crystal  space group  case  theory  remark  result  experiment
Sr3Ga4  Immm  (010) surface, 11.8 Å film  PBEsol  -  γ_surf 0.8 J/m^2  -
Ca3Pd2Ag  P4/mmm  V_Ag^{0}, 24-site supercell  r2SCAN+SOC  -  electronic density of states near the Fermi level (within about 0.4 eV) 0.387 states/eV per atom  -
ZrAuCu  P-6m2  -  EAM (force field)  without LO-TO splitting  maximum zone-center phonon frequency (no LO-TO splitting) 167 cm⁻¹  -
Cs2RbTiF6  I4/m  Cl_F (6-fold site), sublattice concentration 1/18  r2SCAN  -  lattice constant a 6.567 Å; lattice constant c 9.698 Å; average nearest-neighbor distance at the doped site 2.480 Å; relative variation of the volume per atom 4.532 %  -
CuPtF6  R-3  vanadium replacing platinum, sublattice concentration 1/4  r2SCAN+D3(BJ)-ATM  doubtful: it includes the strain energy of another functional's geometry  ΔE_sub -8.4 eV  -
AlFeNi2C  P4/mmm  -  PBEsol  -  bulk modulus B0 217 GPa  -
KBa2BiO5  Immm  P_O (next to 1 Bi), sublattice concentration 1/20  vdW-DF-C09  -  calculated HOMO-LUMO gap 0.260 eV  -
NaBaTa2O6  Cmmm  V_Ta^{0}, relative to the pure elements, supercell of 30 atoms  PBEsol  -  defect formation energy 9.3 eV  -
W2Co  I4/mcm  (101) surface, 7.4 Å film  AM05  -  calculated VBM–CBM gap 0.0 eV  -
Hf4Ni3Au  Pm  -  PET-OMat-S (machine-learned potential)  -  atomic volume 17 Å³/atom  -
Zr3V3C  Fd-3m  N_C, sublattice concentration 1/4  vdW-DF2  -  electronic density of states near the Fermi level (within about 0.4 eV) 1.219 states/eV per atom  -
MgLa4N  P-1  C_N, sublattice concentration 1/6  PBEsol  -  ΔE_sub 2.6 eV  -
Sc4TiSb5  -  (001) slab, parent-cubic {100} orientation, thickness of about 14 Å, with replacement of the outermost scandium by zirconium  PBEsol  -  electronic density of states near the Fermi level (within about 0.2 eV) 0.708 states/eV per atom  -
gallium(II) oxide  Imm2  (110)-oriented surface, film thickness 8.6 Å  r2SCAN  -  calculated VBM–CBM gap 0.0 eV  -
InAlS2  I4/mcm  neutral S vacancy, 32-atom cell, from the pure elements  LDA  doubtful: it includes the strain energy of another functional's geometry  defect formation energy 3.6 eV  -
HfPd2Sn  -  (110) film, about 9 Å thick, with Mg for the outermost Hf  HSEsol  -  work function 4.5 eV  -
hexagonal tungsten silicide  P6222  Ti_Si, sublattice concentration 1/18  r2SCAN  -  lattice constant a 4.607 Å; lattice constant c 6.628 Å; average distance from the dopant site to its 10 nearest neighbors 2.654 Å; relative variation of the volume per atom 1.491 %  -
ordered Mg0.5Zn0.5S0.875Se0.125  Pm  -  HSE06  -  calculated max. energy gap near EF 3.301 eV; calculated HOMO-LUMO gap 3.301 eV  -
Rb2NiCl5  I4mm  (100)-oriented surface, film thickness 10.5 Å  r2SCAN+rVV10  -  calculated VBM–CBM gap 0.8 eV  -
MnFePd3Ni3  P4mm  -  r2SCAN  -  atomic volume 13 Å³/atom  -
ReMo2WB8  Pm  -  PET-MAD-S 1.6 (machine-learned potential)  -  G_Hill 190.7 GPa; E_Hill 462.4 GPa; highest Γ-point phonon frequency of the simulation cell 888.0 cm⁻¹; alloy formation enthalpy from the R3m parent compounds MoWB4 and ReMoB4 -0.269 meV per atom; Poisson's ratio (Hill) 0.212; longitudinal wave speed cL in a polycrystal 7.257 km/s  -
TaMoN  P4/nmm  (110)-oriented surface, film thickness 10.8 Å  HSE06  -  work function 3.7 eV  -
BaIn2O4  P21/m  Si_In (site 1 of 2), sublattice concentration 1/8  SOGGA  -  calculated max. energy gap near EF 1.756 eV; calculated HOMO-LUMO gap 0.000 eV  undoped BaIn2O4 (monoclinic, P21/c): band gap 2.8 eV (powder, diffuse reflectance)
PdGeS3  -  Au_Pd in a sheet, sublattice concentration 1/4  PBEsol  doubtful: the cells may differ in a second way, such as a distortion that only some of them made, so their differences needn't come from the stated change  z_max − z_min of the atomic positions 8.351 Å; ΔA_atom/A_atom 0.652 %  -
BaSr2CaO4  P4/mmm  -  r2SCAN  -  atomic volume 18 Å³/atom  -
Nb4WSe10  Cm  V_Se^{0} (site 6 of 10), 45-site supercell  r2SCAN+rVV10  -  electronic density of states near the Fermi level (within about 0.4 eV) 0.568 states/eV per atom  -
ordered Ga0.4Al0.6N  Imm2  -  r2SCAN  -  electron effective mass 0.27 m0  -
Zr3Se2Te4  P-3m1  V_Zr^{0} (next to 6 Te), 36-site supercell  SG4  -  electronic density of states near the Fermi level (within about 0.4 eV) 0.422 states/eV per atom  -
SrTaF7  P21/m  (010)-oriented surface, film thickness 7.2 Å  HSE12s  -  calculated direct band gap 8.608 eV  -
K2CdN12  C2/m  Cd_i^{0}, 45-site supercell  PBEsol  -  greatest distance moved by any host atom 2.131 Å  -
La4YIn5  P4/mmm  -  vdW-DF3-opt1  -  calculated VBM–CBM gap 0.0 eV  -
HgZnTe2  I-42d  (110) surface, 13.4 Å film  HSE12s  doubtful: it includes the strain energy of another functional's geometry  γ_surf 0.2 J/m^2  -